DFT results

Task: estimate the GGA-PBEsol result for HgCdSSe (P3m1).
Answer: unit cell dimension a 4.238 Å, c-axis length 6.914 Å, ρ_calc 6.548 g cm⁻³, average distance from each atom to its closest neighbor 2.563 Å and average nearest-neighbor distance around Se (CN = 4) 2.630 Å

Task: estimate the GGA-PBEsol result for a boron substitutional on germanium in Si4GeC3 (P-43m) (1 in 4).
Answer: unit cell dimension a 4.606 Å, ⟨dNN⟩ (dopant site, 4-fold coordination) 1.920 Å and ΔV_atom/V_atom -3.778 %

Task: estimate the GGA-PBEsol result for sillimanite (Al2SiO5).
Answer: unit cell dimension a 7.694 Å, b-axis lattice constant 5.790 Å and c-axis length 7.518 Å
When it is measured, a = 7.488, b = 7.681 Å (sillimanite, single crystal, 298 K, Pbnm setting, single-crystal X-ray diffraction, on the paper's own axes).

Task: estimate the r²SCAN result for Cu3MgS2Se2 (P3m1).
Answer: unit cell dimension a 3.807 Å and c-axis length 12.73 Å

Q: What does GGA-PBEsol give for the Co-Ag-Al compound CoAgAl (P3m1)?
A: The unit cell dimension a is 2.764 Å and the c-axis length is 6.275 Å.

Q: What does rev-vdW-DF2 give for an antimony substitutional on tellurium (site 2 of 4) in SnGe4STe4 (Cm) (1 in 12)?
A: The unit cell dimension a is 7.226 Å, the b-axis lattice constant is 4.172 Å, the c-axis length is 17.86 Å, the ⟨dNN⟩ (dopant site, 6-fold coordination) is 2.911 Å and the ΔV_atom/V_atom is -1.496 %.

Task: estimate the GGA-PBEsol result for CuAl (R-3m).
Answer: unit cell dimension a 2.746 Å and c-axis length 12.24 Å

Task: estimate the r²SCAN result for a boron substitutional on nitrogen in Ti3CN2 (P-3m1) (25% B).
Answer: unit cell dimension a 3.034 Å, c-axis length 7.521 Å, ⟨dNN⟩ (dopant site, 6-fold coordination) 2.221 Å and ΔV_atom/V_atom 3.097 %

Q: What does GGA-PBE give for LuAlO3 (R3c)?
A: The unit cell dimension a is 5.267 Å, the c-axis length is 12.98 Å, the ρ_calc is 7.985 g cm⁻³, the average distance from each atom to its closest neighbor is 1.957 Å and the average nearest-neighbor distance around Al (CN = 6) is 1.922 Å.
As measured, LuAlO3 (Pnma) has a density of 8.4 g/cm³ (298 K, Ce-activated).

Q: What does GGA-PBE give for an iron substitutional on nickel (site 1 of 2) in Pt-Ni compound Pt2Ni3 (C2/m) (1 in 18)?
A: The unit cell dimension a is 8.269 Å, the b-axis lattice constant is 3.740 Å, the c-axis length is 5.861 Å, the ⟨dNN⟩ (dopant site, 12-fold coordination) is 2.634 Å and the ΔV_atom/V_atom is 0.304 %.

Q: What does GGA-PBEsol give for a tin substitutional on gallium (11-fold site) in Pt-Ga compound Pt2Ga3 (P-3m1) (11.1% Sn)?
A: The unit cell dimension a is 4.291 Å, the c-axis length is 5.280 Å, the ⟨dNN⟩ (dopant site, 11-fold coordination) is 2.910 Å and the ΔV_atom/V_atom is 2.986 %.

Task: estimate the GGA-PBE result for a silicon substitutional on carbon in Hf5C2N3 (R-3m) (16.7% Si).
Answer: unit cell dimension a 3.283 Å, c-axis length 40.04 Å, ⟨dNN⟩ (dopant site, 6-fold coordination) 2.476 Å and ΔV_atom/V_atom 3.492 %

Q: What does GGA-PBEsol give for Al substituting for Ge (site 1 of 2) in Ge2STe (Cm) (1 in 18)?
A: The unit cell dimension a is 7.084 Å, the b-axis lattice constant is 3.971 Å, the c-axis length is 6.777 Å, the ⟨dNN⟩ (dopant site, 6-fold coordination) is 2.705 Å and the ΔV_atom/V_atom is -0.511 %.

Q: What does rev-vdW-DF2 give for Pb substituting for Bi (6-fold site) in Bi2TeI (R-3m) (under -1.6% of biaxial strain in the (0001) plane (on the ordered crystal's own axes), 6.25% Pb)?
A: The unit cell dimension a is 4.349 Å, the c-axis length is 54.48 Å, the ⟨dNN⟩ (dopant site, 6-fold coordination) is 3.227 Å and the ΔV_atom/V_atom is -0.747 %.

Q: What does GGA-PBE give for Zn4MgSSe4 (R3m)?
A: The unit cell dimension a is 4.041 Å, the c-axis length is 49.71 Å, the ρ_calc is 4.490 g cm⁻³, the average distance from each atom to its closest neighbor is 2.454 Å and the minimum distance between any two atoms is 2.354 Å.

Task: estimate the GGA-PBE result for Cl substituting for S in Pb2SSe (R-3m) (1 in 7).
Answer: unit cell dimension a 4.334 Å, c-axis length 21.31 Å, ⟨dNN⟩ (dopant site, 6-fold coordination) 3.189 Å and ΔV_atom/V_atom 1.248 %

Task: estimate the GGA-PBE result for a silicon substitutional on carbon (next to 6 Nb) in hafnium niobium aluminum carbide (Hf3Nb3Al2C4) (P-3m1) (1 in 12).
Answer: unit cell dimension a 3.245 Å, c-axis length 19.47 Å, ⟨dNN⟩ (dopant site, 6-fold coordination) 2.437 Å and ΔV_atom/V_atom 2.464 %

Task: estimate the GGA-PBE result for the Rh-Co compound RhCo2 (P-3m1).
Answer: unit cell dimension a 2.607 Å, c-axis length 6.246 Å, ρ_calc 9.975 g cm⁻³, average distance from each atom to its closest neighbor 2.506 Å and minimum distance between any two atoms 2.456 Å

Q: What does GGA-PBEsol give for a two-dimensional crystal of Al2SSe?
A: The unit cell dimension a is 3.629 Å, the average distance from each atom to its closest neighbor is 2.380 Å, the out-of-plane distance between the outermost atoms is 4.838 Å and the average nearest-neighbor distance around S (CN = 3) is 2.336 Å.

Q: What does GGA-PBEsol give for sodium chloride (NaCl)?
A: The unit cell dimension a is 5.611 Å, the ρ_calc is 2.198 g cm⁻³, the average distance from each atom to its closest neighbor is 2.805 Å and the minimum distance between any two atoms is 2.805 Å.
In experiments on it, a = 5.64 Å (cubic) and the density is 2.17 g/cm³ (halite, 298 K).

Task: estimate the GGA-PBE result for Cd3SSe2 (Cmc21).
Answer: unit cell dimension a 4.323 Å, b-axis lattice constant 22.49 Å, c-axis length 7.046 Å, ρ_calc 5.113 g cm⁻³, average distance from each atom to its closest neighbor 2.625 Å and minimum distance between any two atoms 2.572 Å

Q: What does GGA-PBEsol give for a zirconium substitutional on niobium (6-fold site) in niobium indium carbide (Nb4InC3) (P6_3/mmc) (4.17% Zr)?
A: The unit cell dimension a is 3.140 Å, the c-axis length is 24.77 Å, the ⟨dNN⟩ (dopant site, 6-fold coordination) is 2.272 Å and the ΔV_atom/V_atom is 0.460 %.

Q: What does r²SCAN give for a tin substitutional on gallium (site 2 of 4) in gallium aluminum nitride (GaAlN2) (R3m) (8.33% Sn)?
A: The unit cell dimension a is 3.152 Å, the c-axis length is 61.90 Å, the ⟨dNN⟩ (dopant site, 4-fold coordination) is 2.083 Å and the ΔV_atom/V_atom is 1.797 %.

Q: What does PBE+D3(BJ) give for an iodine substitutional on selenium (site 3 of 5) in W4Se5Te3 (P3m1) (20% I)?
A: The unit cell dimension a is 3.374 Å, the c-axis length is 26.99 Å, the ⟨dNN⟩ (dopant site, 3-fold coordination) is 2.839 Å and the ΔV_atom/V_atom is 3.501 %.

Task: estimate the GGA-PBEsol result for AlBSb2 (P-4m2).
Answer: unit cell dimension a 3.982 Å and c-axis length 5.886 Å

Task: estimate the GGA-PBEsol result for magnesium cadmium zinc selenide (MgCdZn2Se4) (Pm).
Answer: unit cell dimension a 7.090 Å, b-axis lattice constant 4.107 Å, c-axis length 7.164 Å and β (conventional cell) 109.2 degrees

Q: What does GGA-PBE give for substitutional barium in hcp Cs (1 in 36)?
A: The unit cell dimension a is 5.525 Å, the ⟨dNN⟩ (dopant site, 12-fold coordination) is 5.339 Å and the ΔV_atom/V_atom is -2.090 %.

Task: estimate the GGA-PBEsol result for Ge7Si3 (Cm).
Answer: unit cell dimension a 6.867 Å, b-axis lattice constant 19.82 Å and c-axis length 3.968 Å

Task: estimate the GGA-PBEsol result for a germanium substitutional on indium (next to 4 As) in AlIn2As2Sb (Imm2) (1 in 10).
Answer: unit cell dimension a 4.275 Å, b-axis lattice constant 4.325 Å and ⟨dNN⟩ (dopant site, 4-fold coordination) 2.516 Å

Q: What does GGA-PBEsol give for a gallium substitutional on antimony in magnesium indium antimonide (Mg4InSb) (R-3m) (1 in 4)?
A: The unit cell dimension a is 4.736 Å, the c-axis length is 23.41 Å, the ⟨dNN⟩ (dopant site, 8-fold coordination) is 2.799 Å and the ΔV_atom/V_atom is -2.399 %.

Q: What does PBE+D3(BJ) give for Sb substituting for S in Ga2SeS (R3m) (1 in 7)?
A: The unit cell dimension a is 3.746 Å, the c-axis length is 23.21 Å, the ⟨dNN⟩ (dopant site, 3-fold coordination) is 2.609 Å and the ΔV_atom/V_atom is 1.501 %.

Task: estimate the r²SCAN result for a tin substitutional on aluminum (4-fold site) in indium aluminum carbide (InAl3C3) (P-6m2) (16.7% Sn).
Answer: unit cell dimension a 3.427 Å, c-axis length 9.730 Å, ⟨dNN⟩ (dopant site, 4-fold coordination) 2.160 Å and ΔV_atom/V_atom 4.194 %